rev-vdW-DF2 gives Mn2P2S3Se3 in Cm a largest local magnetic moment (spin contribution) of 4.142 μB. Experimentally, MnPS1.5Se1.5 (alloy, layered rhombohedral, MnPSe3 type, R-3) has an ordered moment of 4.37 μB (for Mn, 15 K, neutron magnetic PDF).

r2SCAN predicts that NiV2O3F3 in Pc has a largest local magnetic moment (spin contribution) of 1.830 μB.

PBE predicts that FeHf4Sb2 in I4/mcm has a largest local magnetic moment (spin contribution) of 0.370 μB.

PBEsol gives PtCrCs4F12 in R-3m a largest local magnetic moment (spin contribution) of 2.050 μB.

PBE gives FeSr2P3 in P21/c a largest local magnetic moment (spin contribution) of 1.750 μB.

HSE06 predicts that FeNaCs2F6 in Fm-3m has a largest local magnetic moment (spin contribution) of 4.340 μB.

PBEsol gives NiMnF4 in Cmmm (-1.6% uniaxial strain along [100]) a largest local magnetic moment (spin contribution) of 4.324 μB, a total energy per atom referenced to zero strain of 1.808 meV per atom and a uniaxial stress (tension positive) of -2.568 GPa.

HSEsol predicts that CdCl2-type NiCl2 in R-3m has a largest local magnetic moment (spin contribution) of 1.617 μB. In experiments on it, the ordered moment is 2.11 μB (for Ni).

PBEsol predicts that CdMnSe2 in P3m1 (on the lattice of CdZnSe2) has a largest local magnetic moment (spin contribution) of 4.131 μB.

PBE gives Ga3Co12Ta in P4/mmm a largest local magnetic moment (spin contribution) of 1.500 μB.

r2SCAN gives Mo2FeRbO8 in P-3m1 a largest local magnetic moment (spin contribution) of 4.180 μB. When Mo2FeRbO8 (P-3) is measured, the ordered moment is 3.9 μB (for Fe).

r²SCAN+rVV10 predicts that FeAgO2 in Cmcm has a largest local magnetic moment (spin contribution) of 3.889 μB.

PBEsol predicts that Cr4CN3 in Pm-3m (at 7.5 GPa) (remark: doubtful) has a largest local magnetic moment (spin contribution) of 1.643 μB.

PBEsol predicts that Cd2EuAs2 in P-3m1 (on the lattice of BaCd2As2) has a largest local magnetic moment (spin contribution) of 6.625 μB.

WC predicts that MnHgSSe in P3m1 (remark: not the ground state) has a largest local magnetic moment (spin contribution) of 4.484 μB.

LDA predicts that Fe6TeSe5 in R3 has a largest local magnetic moment (spin contribution) of 2.916 μB.